Calculated properties

Q: What does PET-OMat-S (machine-learned potential) give for BeZnPb₂Sb₃P in P1, no. 1?
A: The volume is 29 Å³ per atom.

In the lab, Sr2In2O5 (Ima2) shows a volume of 15.46 Å³/atom (diffraction).
Task: estimate the PBEsol result for brownmillerite Sr₂In₂O₅.
Answer: volume 15 Å³ per atom